Computed values

- Be3ZnO4 (I-42m), +1% biaxial strain in the (001) plane: PBEsol lattice constant a 4.066 Å, lattice constant c 7.762 Å, density 4.047 g/cm³, mean distance to the nearest neighbour 1.699 Å, shortest distance from O to its first shell of neighbours 1.656 Å, longest distance from O to its first shell of neighbours 1.692 Å
- chalcopyrite CdGeP2 (I-42d), +1.5% uniaxial strain along [100], other dimensions held: r2SCAN mean distance to the nearest neighbour 2.404 Å, shortest distance from Cd to its first shell of neighbours 2.581 Å, longest distance from Cd to its first shell of neighbours 2.583 Å
- Sb7Sn (R-3): PET-MAD-S 1.6 (machine-learned potential) volume 30.3 Å³ per atom
- HfSSe (P2/m), +1% [001] uniaxial strain, lateral dimensions fixed: rev-vdW-DF2 energy relative to the unstrained cell 0.982 meV/atom, uniaxial stress, positive in tension 1.313 GPa
- CdIn4MgO8 (F-43m), uniaxially strained by -1% along [110]: PBEsol volume 13.4 Å³ per atom
- BiGeMgP (R3m), at p = 2 GPa: PET-MAD-S 1.6 (machine-learned potential) volume 25.1 Å³ per atom
- C7Si6Sn (R3m), ε_biax = +1% in the (0001) plane: GFN1-xTB (tight binding) hole mass (harmonic mean over directions) 1.075 m_e
- NbRuSi (F-43m): PBEsol formation energy -0.33 eV per atom
- ZrS2 (P21/c), -0.75% uniaxial strain along [001]: PET-OMAD-S (machine-learned potential) volume 19.7 Å³ per atom
- CrN6NbTi4 (P-3m1), uniaxially strained by +0.5% along [0001]: PBEsol net magnetic moment 0.17 μB per atom
- Al4C5HfTi (R3m): PBE density of states within about 0.4 eV of the Fermi level 0.168 states/eV per atom
- Mn2CoAgSb2 (R3m), -2% uniaxial strain along [11-20]: vdW-DF-C09 net magnetic moment 1.34 μB per atom
- BaNbO6SrZr (Pmmm): SevenNet-0 (machine-learned potential) lowest optical phonon at the zone centre (negative if imaginary) -30.70 cm⁻¹
- Co7Pd3 (P3m1): PBE density of states within about 0.2 eV of the Fermi level 0.941 states/eV per atom, spin polarisation near the Fermi level -67.45 %, largest spin moment on one atom 1.900 μB
- PbSe, two-dimensional crystal, under an in-plane biaxial strain of +1.2%: GFN1-xTB (tight binding) lowest optical phonon at the zone centre (negative if imaginary) 20.63 cm⁻¹
- CHf3N3W (P4mm): PET-OMAD-S (machine-learned potential) bulk modulus 269 GPa
- scrutinyite-type O2Sn, uniaxially strained by -0.75% along [100]: rigid-ion Morse (force field) volume 11.8 Å³ per atom [experimental value: unstrained O2Sn (P42/mnm): volume 11.91 Å³/atom (diffraction)]
- CCaN2 (R-3m), shear strain of +1.5% between the [0001] and [1-100] directions: PBE mean distance to the nearest neighbour 1.548 Å, shortest distance from Ca to its first shell of neighbours 2.482 Å, longest distance from Ca to its first shell of neighbours 2.482 Å
- GeMgO2 (P4mm): LDA (remark: doubtful: it includes the strain energy of another functional's geometry) formation energy -1.76 eV per atom
- TlAlPAs (P3m1): PBEsol (remark: without LO-TO splitting) highest zone-center phonon frequency 373 cm⁻¹
- ordered GeS1.5Se0.5 (P3m1): PBE+D3(BJ) volume 20.0 Å³ per atom
- Cs2PdF6 (Fm-3m): r2SCAN lattice constant a 8.985 Å, density 4.452 g/cm³, mean distance to the nearest neighbour 2.207 Å, shortest distance from Pd to its first shell of neighbours 1.925 Å, longest distance from Pd to its first shell of neighbours 1.925 Å [experimental value: a = 9 Å (cubic, X-ray powder diffraction)]
- MoS4Ta (P-6m2), ε_biax = -2% in the (0001) plane: PBE+D3(BJ) lattice constant a 3.162 Å, lattice constant c 12.06 Å, density 6.442 g/cm³, mean distance to the nearest neighbour 2.419 Å, shortest distance from Ta to its first shell of neighbours 2.437 Å, longest distance from Ta to its first shell of neighbours 2.437 Å
- HfSeTe, two-dimensional crystal, under an in-plane biaxial strain of +3.6%: PBE (remark: without LO-TO splitting) highest zone-center phonon frequency 187 cm⁻¹
- Co5Ge6HfNi (Cmm2), at p = 10 GPa: PBEsol density of states within about 0.4 eV of the Fermi level 0.670 states/eV per atom, spin polarisation near the Fermi level 1.68 %, largest spin moment on one atom 0.120 μB
- cubic perovskite AlO3Y (Pm-3m): PBEsol formation energy -3.30 eV per atom [experimental value: AlO3Y (perovskite, Pnma): formation enthalpy -1813.4 kJ/mol (298 K)]
- AlO3Sc (R3c), ε_biax = +0.8% in the (0001) plane: PBEsol volume 9.9 Å³ per atom [experimental value: unstrained AlO3Sc (Pnma): volume 9.30 Å³/atom (283 K, diffraction)]
- BiIPdPt (P3m1): r2SCAN density of states within about 0.2 eV of the Fermi level 0.306 states/eV per atom
- ordered AlP0.5Sb0.5 (P3m1): PBE+D4 (remark: without LO-TO splitting) highest zone-center phonon frequency 421 cm⁻¹
- BaO6PbSn2 (P4/mmm): MACE-MPA-0 (machine-learned potential) volume 14.3 Å³ per atom
- Li8O6Si (P6_3cm), shear strain of +1.5% between the [11-20] and [1-100] directions: PBEsol mean distance to the nearest neighbour 1.838 Å, shortest distance from O to its first shell of neighbours 1.642 Å, longest distance from O to its first shell of neighbours 2.036 Å
- CoFe2MnNi8 (P4/mmm): MACE-MPA-0 (machine-learned potential) volume 11.2 Å³ per atom